LiGaS2 (space group I-42d) by DFT (PBEsol) → calculated band gap 3.03 eV; vs experiment: LiGaS2 (Pna21): optical gap = 4.02 eV (at 80 K, from a Tauc plot of absorption, on a single crystal)
YGaN2 (space group P-4m2), at 2.5 GPa by HSE06 hybrid DFT → calculated band gap 1.54 eV
InGaAlP3 (space group P3m1) by DFT-LDA → calculated band gap 1.11 eV
rock-salt NaBr (space group Fm-3m), uniaxial ε_[001] = +2%, ε_⊥ = 0 by GW (G₀W₀@LDA) → calculated band gap 6.48 eV; vs experiment: unstrained NaBr (Fm-3m): band gap = 7.1 eV
Ta (space group Im-3m), +3% biaxial strain in the (001) plane by optB88-vdW → calculated band gap 0.00 eV; vs experiment: unstrained Ta (Im-3m): band gap = 0 eV (a metal, no gap)
2H-SnS2 (space group P-3m1) by HSE06@PBE → calculated band gap 2.03 eV; vs experiment: band gap = 2.2 eV (n-type)
hexagonal La2O2S (space group P-3m1), +1.6% biaxial strain in the (0001) plane by PBE+D3(BJ) → calculated band gap 3.11 eV
pyrite-type MgTe2 by HSE06 hybrid DFT → calculated band gap 1.75 eV
cubic GaP by HSE06 hybrid DFT → calculated band gap 2.25 eV; vs experiment: band gap = 2.24 eV (p-type)
rock-salt NaF, 6 GPa by DFT (PBEsol) → calculated band gap 6.71 eV; vs experiment: NaF (Fm-3m) at ambient pressure: band gap = 11.5 eV
fcc Rh, 20 GPa by DFT-LDA → calculated band gap 0.00 eV; vs experiment: Rh (Fm-3m) at ambient pressure: band gap = 0 eV (a metal, no gap)
marcasite-type OsP2 (space group Pnnm) by GW (G₀W₀@PBE) → calculated band gap 1.03 eV; vs experiment: band gap = 1.13 eV (powder, 298 K, diffuse reflectance)
Ca2ZnN2 (space group I4/mmm) by GW (G₀W₀@PBE) → calculated band gap 1.51 eV; vs experiment: band gap = 1.6 eV (crystalline Ca2ZnN2, powder)
CuAu-I Ga0.5Al0.5As by r2SCAN meta-GGA → calculated band gap 1.46 eV
Na2HCl (space group P4/mmm) by DFT (PBEsol) → calculated band gap 3.23 eV
rock-salt SrS (space group Fm-3m), +0.5% uniaxial strain along [001] by HSE06@PBE → calculated band gap 3.48 eV; vs experiment: unstrained SrS (Fm-3m): band gap = 4.1 eV
rock-salt SrSe (space group Fm-3m) by GW (G₀W₀@PBE) → calculated band gap 3.47 eV; vs experiment: band gap = 3.81 eV (NaCl type, single crystal, 2 K, indirect, X conduction band to Gamma valence band)
zinc-blende ZnS (space group F-43m), +2.4% biaxial strain in the (001) plane by GW (G₀W₀@PBE) → calculated band gap 3.20 eV; vs experiment: unstrained ZnS (zinc blende, F-43m): band gap = 3.7 eV
rutile SnO2 (space group P42/mnm), +4.5% biaxial strain in the (001) plane by HSE06@PBE → calculated band gap 2.32 eV; vs experiment: SnO2 (P42/mnm): band gap = 3.5 eV (n-type electrode)
greenockite (CdS) by DFT (PBEsol) → calculated band gap 1.05 eV; vs experiment: band gap = 2.53 eV (wurtzite, 300 K)
InBP2 (space group P-4m2) by HSE06 hybrid DFT → calculated band gap 0.79 eV
Li2ZrN2 (space group P-3m1), uniaxial ε_[11-20] = +2%, ε_⊥ = 0 by GW (G₀W₀@PBEsol) → calculated band gap 2.66 eV
wurtzite BeTe (space group P63mc) by r2SCAN meta-GGA → calculated band gap 2.58 eV; vs experiment: BeTe (F-43m): band gap = 2.8 eV
LiZnN (space group F-43m) by B3LYP → calculated band gap 2.44 eV; vs experiment: band gap = 1.98 eV (photoacoustic spectroscopy)
BeZn2S3 (space group P3m1), (10-10)-plane biaxial strain: +2% by B3LYP → calculated band gap 4.21 eV
rock-salt BaTe (space group Fm-3m) by rev-vdW-DF2 → calculated band gap 1.51 eV
3R-CuAlO2, (0001)-plane biaxial strain: -3% by B3LYP → calculated band gap 3.95 eV
cristobalite-type BPO4 (space group I-4), +0.5% biaxial strain in the (001) plane by r2SCAN meta-GGA → calculated band gap 8.26 eV
half-Heusler ZrPtGe, using the TiPtGe cell parameters by GLLB-SC → calculated band gap 1.80 eV
ordered AlAs0.5Sb0.5 (space group P-4m2) by GW (G₀W₀@PBE) → calculated band gap 1.30 eV
wurtzite SiC, (0001)-plane biaxial strain: -0.8% by PBEsol0 → calculated band gap 3.76 eV; vs experiment: unstrained SiC (2H, P63mc): band gap = 3.2 eV
RbYS2 (space group R-3m) by HSE06@PBE → calculated band gap 3.33 eV; vs experiment: RbYS2 (R-3m): band gap = 4.04 eV (doped, band edge in photoluminescence excitation)